MGGAC gives LuInSe2 [R3m, rhombohedral] a reciprocal of the direction-averaged inverse hole effective mass of 0.270 m0.
DFT (PBEsol) gives Ta2FeCu [P4/mmm, tetragonal] (on the lattice of Hf2FeCu) a calculated band-gap energy of 0.00 eV.
r2SCAN+rVV10 gives SrClI [C2/m, monoclinic] a reciprocal of the direction-averaged inverse hole effective mass of 1.601 m0.
HSE06 hybrid DFT gives Li2CuPS4 [I-42m, tetragonal] (remark: doubtful: it includes the strain energy of another functional's geometry) a ΔHf of -0.80 eV per atom.
SevenNet-l3i5 (machine-learned potential) predicts that Ti2Co4Al3 [P-3m1] has a Voigt–Reuss–Hill shear modulus of 33.57 GPa, a VRH-averaged elastic modulus E of 94.70 GPa, an elastic constant C11 of 270.9 GPa, an elastic constant C12 of 149.9 GPa, an elastic constant C13 of 107.4 GPa and an elastic constant C33 of 315.0 GPa.
DFT (PBEsol) gives Ru9Pt [P-6m2, hexagonal] (remark: without LO-TO splitting) a maximum zone-center phonon frequency (no LO-TO splitting) of 276 1/cm.
DFT (PBEsol) predicts that KZn4As3 [P4/mmm, tetragonal] has a calculated minimum direct energy gap of 0.292 eV.
DFT (PBEsol) gives ordered Mg0.5Zn0.5Ag2SiS4 [Amm2, orthorhombic] a ΔHf of -0.56 eV per atom.
PET-OMat-S (machine-learned potential) predicts that MgNi5Sn [P4/mmm] (remark: without LO-TO splitting) has a maximum zone-center phonon frequency (no LO-TO splitting) of 354 1/cm.
HSE12 gives Co4FePtNi12 [P-1, triclinic] (+2% uniaxial strain along [100], other dimensions held) a net spin moment of 1.22 μB/atom.
GFN1-xTB (tight binding) predicts that Pd8Ag [I4/mmm, tetragonal] (+1.2% biaxial strain in the (001) plane) has a V/N of 16.2 Å³ per atom.
vdW-DF2 gives LiFeBr2I2 [C2, monoclinic] (remark: doubtful) a reciprocal of the direction-averaged inverse hole effective mass of 2.293 m0.
r2SCAN meta-GGA predicts that ordered In0.5Ga0.5Sb [P4/mmm, tetragonal] (+3% uniaxial strain along [110]) has a cell length a of 4.236 Å, a ρ_calc of 6.687 g/cc and a largest Sb–ligand distance in the first coordination shell of 3.050 Å.
r2SCAN meta-GGA predicts that SrNiPb2 [Cmcm] has an electronic DOS in a window of about ±0.2 eV centered on the Fermi energy of 0.581 states/eV per atom.
r2SCAN meta-GGA predicts that Sr2IrGa2 [C2/m, monoclinic] has an electronic DOS in a window of about ±0.2 eV centered on the Fermi energy of 0.589 states/eV per atom.
PET-OMat-S (machine-learned potential) gives ordered Sr0.5Ca0.5CdO2 [I4/mmm, tetragonal] a minimum optical phonon frequency ω_min at the Γ point (imaginary modes negative) of -224.4 1/cm.
r2SCAN meta-GGA predicts that Pb3Si13 [R3m] (-1.5% uniaxial strain along [0001]) has an electronic DOS in a window of about ±0.4 eV centered on the Fermi energy of 0.112 states/eV per atom, an E_strain of 2.328 meV per atom and a stress along the uniaxial loading direction (positive for tension) of -2.184 GPa.
r2SCAN meta-GGA predicts that 211 MAX phase Ta2AlC (at 5 GPa) has a ΔV/V0 of -2.275 %.
MGGAC gives Ta2Cr2AlC3 [P63/mmc] (+0.5% biaxial strain in the (0001) plane) an electronic DOS in a window of about ±0.4 eV centered on the Fermi energy of 0.228 states/eV per atom, a spin polarization near the Fermi level of -12.56 % and a maximum spin magnetic moment on a single atom of 1.912 μ_B.
DFT (PBEsol) gives Pt6SiSb [P4/mmm] an electronic DOS in a window of about ±0.2 eV centered on the Fermi energy of 0.650 states/eV per atom.
PET-MAD-S 1.6 (machine-learned potential) predicts that Sc3S4 [Cmmm, orthorhombic] has a ΔHf of -2.24 eV per atom.
SevenNet-0 (machine-learned potential) gives ZrNbO4 [Pmmm] a Voigt–Reuss–Hill shear modulus of 58.37 GPa, a VRH-averaged elastic modulus E of 159.6 GPa, a Poisson's ratio (Voigt–Reuss–Hill average) of 0.367, an aggregate compressional wave velocity VP of 7.200 km s⁻¹, a vt (polycrystal) of 3.302 km s⁻¹ and an elastic Debye temperature θD of 473.3 K.
GFN1-xTB (tight binding) gives TiSe2 [P63/mmc, hexagonal] (remark: doubtful: it relaxed to a cell whose proportions differ from the given one's by over 8%) a V/N of 19.4 Å³ per atom. Experiment gives TiSe2 (P-3m1) a volume of 21.60 Å³/atom (diffraction).
HSE06 hybrid DFT gives TiFe3Al2 [P4/mmm, tetragonal] an electronic DOS in a window of about ±0.2 eV centered on the Fermi energy of 0.188 states/eV per atom, a spin polarization near the Fermi level of -34.30 % and a maximum spin magnetic moment on a single atom of 2.403 μ_B.